First-principles data

1. TiNbCo16 [C2/m]: mBEEF (remark: doubtful) magnetic moment per atom 1.3 μ_B/atom
2. (100) calcium peroxide surface [Pna2_1], 14.0 Å film: HSE06 theoretical bandgap 3.8 eV
3. AgZnPS3O [P1]: PBEsol D_calc 3.811 g/cm³, mean distance to the closest neighbouring atom 1.958 Å, lattice parameter along the a axis 5.487 Å, lattice constant b 5.713 Å, lattice parameter c 5.759 Å, avg. NN distance (O) 1.546 Å
4. InSbSnS [R3m], (11-20) surface, 7.1 Å film: HISS+SOC theoretical direct band gap 1.168 eV
5. Zr4PdAu [P4/mmm]: r²SCAN volume 21 Å³ per atom
6. full-Heusler Co2MnGa, Ru at the Ga position (Ru_Ga), 1 in 8: PBEsol+DMFT largest paramagnetic-state d-shell local moment at long times 3.326 μB, largest equal-time local magnetic moment of any d shell 3.530 μB
7. ordered Cs2S0.5Se0.5 [R-3m], Cl at the S position (Cl_S), 1 in 4: r²SCAN+rVV10 (remark: doubtful) total magnetic moment per cell 0.000 μB, largest single-site spin moment (m_max) 0.000 μB
8. Co5NiCu2 [Pmm2], neutral Co vacancy (next to 8 Co and 4 Cu), 32-atom cell, from the pure elements: r²SCAN+rVV10 (remark: doubtful: it includes the strain energy of another functional's geometry) energy of formation 1.6 eV
9. VSnS4 [C2/m], sheet, 1 layer: rVV10 formation energy -0.6 eV per atom
10. (010) Hg2ZnS3 surface [Cmc2_1], 3.5 Å film: PBEsol surface energy 0.2 J/m^2
11. (100) InGa4P2As3 surface [I-4m2], 6.0 Å film: HISS (remark: doubtful: it includes the strain energy of another functional's geometry) surface energy 0.8 J/m^2
12. (100) YIr2GaSi surface [P4/nmm], 6.1 Å film: r²SCAN mean distance to the closest neighbouring atom 2.505 Å, z_max − z_min of the slab's atomic positions 4.343 Å, shortest interatomic distance 2.333 Å
13. (010) Rb2Pd3S4 surface [Fddd], 5.4 Å film: HSE03 VBM depth below vacuum 3.8 eV
14. SnReS4 [Pmma], sheet, 2 layers: LDA density of states within about 0.2 eV of the Fermi energy 0.405 states/eV per atom
15. GdCrO4 [I41/amd]: PBEsol+SOC density of states within about 0.4 eV of the Fermi energy 0.435 states/eV per atom, largest single-site spin moment (m_max) 6.762 μB, maximum magnitude of the site-projected orbital moment 0.020 μB; vs observed: ordered moment = 6.8 μB (for Gd, 2 K, neutron powder diffraction)
16. Te2As2S [R-3m], sheet, 1 layer: r²SCAN+D3(BJ) theoretical direct band gap 1.182 eV
17. HfGe4SiN8 [R3m], C substituting for N (next to 1 Si), 1 in 32: r²SCAN+D3(BJ)-ATM substitution energy 3.3 eV
18. lithium tantalate [P-1], F at the O position (F_O) (site 2 of 3), 1 in 18: r²SCAN total magnetic moment per cell 1 μB, largest single-site spin moment (m_max) 0.212 μB
19. Hg4N2ICl [P63/mmc]: PET-OMat-S (machine-learned potential) formation energy 0.1 eV per atom
20. YFe4Ni8 [C2/m], neutral Fe on the Ni site (Fe_Ni) (14-fold site), 26-atom cell, from the pure elements: N12 (remark: doubtful: it includes the strain energy of another functional's geometry) energy of formation 0.1 eV
21. PtAl3 [Cmcm], neutral Pt vacancy, 32-atom cell: LAK density of states within about 0.4 eV of the Fermi energy 0.265 states/eV per atom
22. CrCo7Rh [Imm2]: MACE-MPA-0 (machine-learned potential) volume 11 Å³ per atom
23. HfSnGe2O8 [C2/m], S at the O position (S_O) (next to 1 Ge, 1 Hf and 1 Sn), 1 in 24: r²SCAN (remark: doubtful: the cell isn't fully relaxed) substitution energy 5.1 eV
24. Ti6VSb2 [P-62m], Pb at the Sb position (Pb_Sb), 1 in 6: r²SCAN lattice parameter along the a axis 7.307 Å, lattice parameter c 3.514 Å, ⟨d⟩ from the doped site to its 9 NNs 2.898 Å, volume change per atom 0.733 %
25. Sr5Mg [P-62m]: PBEsol volume 46 Å³ per atom
26. reidite (ZrSiO4) [I41/a], Au substituting for Zr, 12.5% Au: AM05 total magnetic moment per cell 1 μB, largest single-site spin moment (m_max) 0.372 μB
27. β-cristobalite-type GeO2 [I-42d], (110) surface, 9.0 Å film: LDA theoretical bandgap 2.3 eV; vs observed: bulk GeO2 (amorphous): optical gap = 5.63 eV
28. Co2Cu3Al2 [R3m]: PBEsol lowest Γ-point phonon frequency excluding acoustic modes (imaginary reported as negative) 65.22 cm^-1
29. natisite-type Na2TiGeO5, neutral O vacancy (V_O) (1-fold site), 36-atom cell, from the pure elements: HSE06 energy of formation 5.8 eV
30. KTaO3 [Pm-3m]: SCAN+rVV10 theoretical bandgap 2.5 eV; vs observed: band gap = 3.57 eV (cubic perovskite, electroreflectance)
31. Nb3MoRu2 [P4/mmm]: HLE17 (remark: doubtful) density of states within about 0.2 eV of the Fermi energy 0.943 states/eV per atom
32. (110) CuInSn surface [F-43m], 13.4 Å film: r²SCAN surface energy 0.6 J/m^2